SnWS2Se2 [P3m1] by optB88-vdW => stiffness matrix element C33 39.19 GPa, stiffness matrix element C44 10.61 GPa, Poisson's ratio (Hill) 0.254
Al2AsBi [P-4m2], on the lattice of Al2AsSb by r²SCAN => stiffness matrix element C33 99.81 GPa, stiffness matrix element C44 43.98 GPa, Poisson's ratio (Hill) 0.287, polycrystalline longitudinal sound velocity 4.632 km/s, shear sound speed (polycrystalline) 2.532 km/s, θ_D from elastic constants 283.6 K
Al3PAsSb [P3m1] by GGA-PBE => stiffness matrix element C33 130.5 GPa, stiffness matrix element C44 32.26 GPa, Poisson's ratio (Hill) 0.256, theoretical Vickers hardness (H_v, empirical model) 5.567 GPa, polycrystalline longitudinal sound velocity 5.699 km/s, shear sound speed (polycrystalline) 3.265 km/s
TiSiO4 [I-4] by GGA-PBEsol => stiffness matrix element C33 125.4 GPa, stiffness matrix element C44 32.61 GPa, Poisson's ratio (Hill) 0.384, polycrystalline longitudinal sound velocity 8.441 km/s, shear sound speed (polycrystalline) 3.667 km/s, θ_D from elastic constants 449.9 K
HfSnS4 [P-3m1] by PBE+D3(BJ) => stiffness matrix element C33 37.41 GPa, stiffness matrix element C44 10.85 GPa, Poisson's ratio (Hill) 0.226
ScAlAs2 [P4/mmm] by GGA-PBEsol => stiffness matrix element C33 168.1 GPa, stiffness matrix element C44 26.11 GPa, Poisson's ratio (Hill) 0.283, polycrystalline longitudinal sound velocity 5.537 km/s, shear sound speed (polycrystalline) 3.044 km/s, θ_D from elastic constants 376.6 K
GaAl3O6 [R3] by LDA => stiffness matrix element C33 449.6 GPa, stiffness matrix element C44 129.6 GPa, Poisson's ratio (Hill) 0.253, polycrystalline longitudinal sound velocity 9.575 km/s, shear sound speed (polycrystalline) 5.503 km/s, θ_D from elastic constants 887.6 K
In2GaAlAs4 [P-4m2] by r²SCAN => stiffness matrix element C33 100.2 GPa, stiffness matrix element C44 46.96 GPa, Poisson's ratio (Hill) 0.267, theoretical Vickers hardness (H_v, empirical model) 5.518 GPa, polycrystalline longitudinal sound velocity 4.750 km/s, shear sound speed (polycrystalline) 2.678 km/s
wurtzite InAs [P63mc] by r²SCAN+rVV10 => stiffness matrix element C33 117.2 GPa, stiffness matrix element C44 22.89 GPa, Poisson's ratio (Hill) 0.296, theoretical Vickers hardness (H_v, empirical model) 4.245 GPa, polycrystalline longitudinal sound velocity 4.171 km/s, shear sound speed (polycrystalline) 2.243 km/s; vs experiment: InAs (F-43m): Poisson's ratio = 0.282 (isotropic average of measured elastic constants), Knoop hardness = 3.8 GPa, longitudinal speed of sound = 4.35 km/s, transverse speed of sound = 2.35 km/s
K2CdZnSb2 [P-6m2] by r²SCAN => stiffness matrix element C33 25.68 GPa, stiffness matrix element C44 11.73 GPa, Poisson's ratio (Hill) 0.219, polycrystalline longitudinal sound velocity 3.451 km/s, shear sound speed (polycrystalline) 2.069 km/s, θ_D from elastic constants 212.2 K
wurtzite CdS [P63mc] by r²SCAN => stiffness matrix element C33 92.69 GPa, stiffness matrix element C44 14.90 GPa, Poisson's ratio (Hill) 0.371, polycrystalline longitudinal sound velocity 4.205 km/s, shear sound speed (polycrystalline) 1.902 km/s, θ_D from elastic constants 216.9 K; vs experiment: C33 = 93.8 GPa (wurtzite, 300 K), C44 = 14.7 GPa (hexagonal, single crystal, 293 K, ultrasonic), Poisson's ratio = 0.38, longitudinal speed of sound = 4.5 km/s (300 K), transverse speed of sound = 1800 m/s (hexagonal, point group 6mm, single crystal, shear mode), Debye temperature = 219.32 K (wurtzite, from elastic constants)
Cu2AlGaO4 [P-3m1] by GGA-PBE => stiffness matrix element C33 485.6 GPa, stiffness matrix element C44 33.81 GPa, Poisson's ratio (Hill) 0.313, polycrystalline longitudinal sound velocity 6.728 km/s, shear sound speed (polycrystalline) 3.509 km/s, θ_D from elastic constants 528.1 K
SiC [P-6m2] by r²SCAN => stiffness matrix element C33 549.1 GPa, stiffness matrix element C44 115.8 GPa, Poisson's ratio (Hill) 0.172, polycrystalline longitudinal sound velocity 11.94 km/s, shear sound speed (polycrystalline) 7.517 km/s, θ_D from elastic constants 1110 K; vs experiment: SiC (phase not stated): longitudinal speed of sound = 12099 m/s (ceramic), transverse speed of sound = 7.57 km/s (typical polycrystalline ceramic, density 3.16 g/cm3), Debye temperature = 1200 K (298 K); SiC (α (mainly 6H), P63mc): Poisson's ratio = 0.16 (ceramic, hot-pressed, Al-based sintering aid, ultrasonic wave speeds)
TiNbAlC [P-6m2] by GGA-PBEsol => stiffness matrix element C33 285.2 GPa, stiffness matrix element C44 132.3 GPa, Poisson's ratio (Hill) 0.214, polycrystalline longitudinal sound velocity 7.814 km/s, shear sound speed (polycrystalline) 4.715 km/s, θ_D from elastic constants 645.3 K
1T-PtS2 [P-3m1] by r²SCAN+rVV10 => stiffness matrix element C33 24.11 GPa, stiffness matrix element C44 24.96 GPa, Poisson's ratio (Hill) 0.215
Y2InN3 [P-3m1] by r²SCAN => stiffness matrix element C33 324.2 GPa, stiffness matrix element C44 84.14 GPa, Poisson's ratio (Hill) 0.261, polycrystalline longitudinal sound velocity 6.751 km/s, shear sound speed (polycrystalline) 3.838 km/s, θ_D from elastic constants 527.8 K
β-Cu2HgI4 [I-42m] by GGA-PBEsol => stiffness matrix element C33 25.02 GPa, stiffness matrix element C44 11.11 GPa, Poisson's ratio (Hill) 0.302, polycrystalline longitudinal sound velocity 2.325 km/s, shear sound speed (polycrystalline) 1.239 km/s, θ_D from elastic constants 130.4 K
BiSbSe2Te [R3m] by LDA => stiffness matrix element C33 60.21 GPa, stiffness matrix element C44 38.94 GPa
CuPt-ordered Ga2PAs [R3m] by GGA-PBEsol => stiffness matrix element C33 159.2 GPa, stiffness matrix element C44 42.46 GPa, Poisson's ratio (Hill) 0.241, theoretical Vickers hardness (H_v, empirical model) 7.264 GPa, polycrystalline longitudinal sound velocity 5.437 km/s, shear sound speed (polycrystalline) 3.175 km/s
ScGa2N3 [P3m1] by LDA => stiffness matrix element C33 347.9 GPa, stiffness matrix element C44 33.70 GPa, Poisson's ratio (Hill) 0.343, polycrystalline longitudinal sound velocity 7.102 km/s, shear sound speed (polycrystalline) 3.472 km/s, θ_D from elastic constants 507.0 K
wurtzite AlAs [P63mc] by LDA => stiffness matrix element C33 154.2 GPa, stiffness matrix element C44 32.12 GPa
MgSiN2 [R3m], on the lattice of MgGeN2 by PBE+D3(BJ) => stiffness matrix element C33 236.0 GPa, stiffness matrix element C44 54.32 GPa, Poisson's ratio (Hill) 0.211, polycrystalline longitudinal sound velocity 8.005 km/s, shear sound speed (polycrystalline) 4.844 km/s, θ_D from elastic constants 691.1 K; vs experiment: unstrained MgSiN2 (Pna21): Poisson's ratio = 0.246 (powder), longitudinal speed of sound = 10.33 km/s (polycrystal), transverse speed of sound = 5.99 km/s (polycrystal), Debye temperature = 900 K (polycrystal, from elastic constants)
alpha-SnO [P4/nmm] by rev-vdW-DF2 => stiffness matrix element C33 32.92 GPa, stiffness matrix element C44 27.41 GPa, Poisson's ratio (Hill) 0.243
hexagonal BN by rev-vdW-DF2 => stiffness matrix element C33 36.20 GPa, stiffness matrix element C44 3.93 GPa, Poisson's ratio (Hill) 0.226; vs experiment: C33 = 27 GPa (hexagonal layered, inelastic x-ray scattering), C44 = 7.7 GPa (hexagonal layered, inelastic x-ray scattering), Poisson's ratio = 0.1 (hexagonal, ceramic, hot isostatically pressed, porosity up to 2%)
In2AlP2As [P3m1], on the lattice of In2GaP2As by GGA-PBEsol => stiffness matrix element C33 130.7 GPa, stiffness matrix element C44 28.55 GPa, Poisson's ratio (Hill) 0.290, polycrystalline longitudinal sound velocity 5.031 km/s, shear sound speed (polycrystalline) 2.734 km/s, θ_D from elastic constants 312.6 K
K4CdAs2 [R-3m], on the lattice of K4ZnAs2 by GGA-PBEsol => stiffness matrix element C33 42.53 GPa, stiffness matrix element C44 3.99 GPa, Poisson's ratio (Hill) 0.332, polycrystalline longitudinal sound velocity 3.262 km/s, shear sound speed (polycrystalline) 1.635 km/s, θ_D from elastic constants 165.9 K
2H-WSe2 by optB88-vdW => stiffness matrix element C33 51.03 GPa, stiffness matrix element C44 16.72 GPa, Poisson's ratio (Hill) 0.215; vs experiment: WSe2 (2H, P63/mmc): C33 = 52.1 GPa (few layers, 300 K, Raman spectroscopy with linear chain analysis), C44 = 18.6 GPa (few layers, 300 K, Raman spectroscopy with linear chain analysis)
YSc2InN4 [I4/mmm] by r²SCAN => stiffness matrix element C33 339.3 GPa, stiffness matrix element C44 135.1 GPa, Poisson's ratio (Hill) 0.230, polycrystalline longitudinal sound velocity 7.886 km/s, shear sound speed (polycrystalline) 4.670 km/s, θ_D from elastic constants 661.9 K
GeSi7 [P-4m2] by GGA-PBEsol => stiffness matrix element C33 151.2 GPa, stiffness matrix element C44 71.86 GPa, Poisson's ratio (Hill) 0.229, theoretical Vickers hardness (H_v, empirical model) 9.053 GPa, polycrystalline longitudinal sound velocity 7.902 km/s, shear sound speed (polycrystalline) 4.683 km/s
W3NbS8 [P-6m2] by GFN1-xTB (tight binding) => stiffness matrix element C33 86.12 GPa, stiffness matrix element C44 6.49 GPa
KHfPBr2 [P-6m2] by GGA-PBEsol => stiffness matrix element C33 69.14 GPa, stiffness matrix element C44 18.11 GPa, Poisson's ratio (Hill) 0.414, hole effective mass (harmonic mean over directions) 1.127 m_e
LiMo3S6 [P-3m1] by GFN1-xTB (tight binding) => stiffness matrix element C33 107.7 GPa, stiffness matrix element C44 20.19 GPa